First-principles data

HSE06 predicts that orthorhombic Cu3PS4 (Pmn21) has a calculated minimum vertical gap between the valence and conduction bands of 2.52 eV, a density ρ of 4.13 g/cm³ and an energy relative to the most stable decomposition products of -92 meV per atom.
r²SCAN predicts that monoclinic Sr3P14 (strontium phosphide) (P21/c) has a calculated minimum vertical gap between the valence and conduction bands of 2.12 eV.
HSE06 gives orthorhombic Sn(PO4)F (Pnma) a calculated minimum vertical gap between the valence and conduction bands of 4.98 eV and a calculated SOC-corrected band gap of 4.97 eV.
HSE06 predicts that cubic MgTe (magnesium telluride) (F-43m) has a calculated minimum vertical gap between the valence and conduction bands of 3.27 eV, a density ρ of 3.73 g/cm³ and an energy relative to the most stable decomposition products of -505 meV per atom. Experimentally, it has a band gap of 3.5 eV (quoted in the Experimental column of Table 1). Experimentally, MgTe (wurtzite, P63mc) has a density of 3.85 g/cm³.
r2SCAN+rVV10 gives monoclinic Sr2Cu2ZrS5 (strontium copper zirconium sulfide) (C2/m) a calculated minimum vertical gap between the valence and conduction bands of 0.46 eV.
HSEsol gives tetragonal In2GeTe (I-42d) a calculated minimum vertical gap between the valence and conduction bands of 0.49 eV, a density ρ of 5.64 g/cm³ and an energy relative to the most stable decomposition products of 15 meV per atom.
HSE06 gives vaterite-type ErBO3 (C2/c) (remark: 4f levels left out) a calculated minimum vertical gap between the valence and conduction bands of 7.47 eV.
HSE06 gives triclinic Bi6CoO12 (bismuth cobalt oxide) (P-1) a calculated minimum vertical gap between the valence and conduction bands of 1.08 eV and a calculated SOC-corrected band gap of 0.95 eV.
HSE06 gives orthorhombic InAlO3 (indium aluminum oxide) (Pnma) a calculated minimum vertical gap between the valence and conduction bands of 4.13 eV and a calculated SOC-corrected band gap of 4.13 eV.
r²SCAN gives orthorhombic InWO4 (indium tungsten oxide) (Cmmm) a calculated minimum vertical gap between the valence and conduction bands of 1.08 eV.
HSE06 predicts that rhombohedral Y6WO12 (yttrium tungsten oxide) (R-3) has a calculated minimum vertical gap between the valence and conduction bands of 4.63 eV and a calculated SOC-corrected band gap of 4.47 eV.
HSE06 gives rhombohedral Lu6MoO12 a calculated minimum vertical gap between the valence and conduction bands of 3.73 eV, a density ρ of 9.12 g/cm³ and an energy relative to the most stable decomposition products of 17 meV per atom.
HSE06 gives orthorhombic Pr2ThS5 (praseodymium thorium sulfide) (Pnma) (remark: 4f levels left out) a calculated minimum vertical gap between the valence and conduction bands of 2.22 eV.
HSE06 gives monoclinic Sn3Se3S (P21/m) a calculated minimum vertical gap between the valence and conduction bands of 0.36 eV.
HSE06 predicts that monoclinic YCrO4F (C2/m) has a calculated minimum vertical gap between the valence and conduction bands of 3.96 eV.
HSE06 gives tetragonal Ag2CuAsSe4 (I-4) a calculated minimum vertical gap between the valence and conduction bands of 0.41 eV.
HSE06 gives BaGa2As2O7 (Pnma) a calculated minimum vertical gap between the valence and conduction bands of 4.76 eV and a calculated SOC-corrected band gap of 4.65 eV.
HSE06+D3 gives monoclinic (C6H16O2N4)F2 (P21/c) a calculated minimum vertical gap between the valence and conduction bands of 5.01 eV, a density ρ of 1.43 g/cm³ and an energy relative to the most stable decomposition products of 129 meV per atom.
HSE06 predicts that rhombohedral Y6UO12 (yttrium uranium oxide) (R-3) has a calculated minimum vertical gap between the valence and conduction bands of 4.00 eV, a density ρ of 6.02 g/cm³ and an energy relative to the most stable decomposition products of -36 meV per atom.
r2SCAN0 gives orthorhombic SrMg2O3 (strontium magnesium oxide) (Immm) a calculated minimum vertical gap between the valence and conduction bands of 6.27 eV and a density ρ of 4.25 g/cm³.
HSE06 gives monoclinic CaBi4O9 (calcium bismuth oxide) (P2/c) a calculated minimum vertical gap between the valence and conduction bands of 2.38 eV.
HSE06 gives Ba2BiNbO6 (C2/m) a calculated minimum vertical gap between the valence and conduction bands of 3.10 eV. Experimentally, Ba2BiNbO6 (double perovskite, R-3) has a smallest direct gap of 3.24 eV (film, UV-vis transmission and reflection).
r2SCAN+rVV10 predicts that HP3-SiS2 has a calculated minimum vertical gap between the valence and conduction bands of 3.48 eV.
HSE06 gives hexagonal CaGa2P2 (calcium gallium phosphide) (P63/mmc) a calculated minimum vertical gap between the valence and conduction bands of 1.55 eV, a calculated SOC-corrected band gap of 0.80 eV, a density ρ of 3.80 g/cm³ and an energy relative to the most stable decomposition products of -32 meV per atom. As measured, CaGa2P2 (P63/mmc) has a density of 3.853 g/cm³ (hexagonal, single crystal, 200 K, X-ray density).
HSE06 gives rhombohedral La3RhO6 (lanthanum rhodium oxide) (R-3) a calculated minimum vertical gap between the valence and conduction bands of 3.51 eV, a calculated SOC-corrected band gap of 3.43 eV, a density ρ of 6.62 g/cm³ and an energy relative to the most stable decomposition products of 55 meV per atom.
HSE06 gives monoclinic Ca2BeN2 (calcium beryllium nitride) (P21/c) a calculated minimum vertical gap between the valence and conduction bands of 3.44 eV.
HSE06 gives orthorhombic LiAuS (lithium gold sulfide) (Fddd) a calculated minimum vertical gap between the valence and conduction bands of 2.09 eV.
HSE06 predicts that rhombohedral KTbO2 (potassium terbium oxide) (R-3m) (remark: 4f levels left out) has a calculated minimum vertical gap between the valence and conduction bands of 5.58 eV.
r2SCAN+U gives Bi2NiO6 (P42/mnm) a calculated minimum vertical gap between the valence and conduction bands of 0.15 eV and a calculated SOC-corrected band gap of 0.12 eV.
r²SCAN gives InSbSe (Pnma) a calculated minimum vertical gap between the valence and conduction bands of 1.27 eV.
HSE06 predicts that tetragonal CdBeS2 (cadmium beryllium sulfide) (I-42d) has a calculated minimum vertical gap between the valence and conduction bands of 3.53 eV and a calculated SOC-corrected band gap of 3.51 eV.
HSE06 predicts that NdTaO4 (P2/c) (remark: 4f levels left out) has a calculated minimum vertical gap between the valence and conduction bands of 5.96 eV.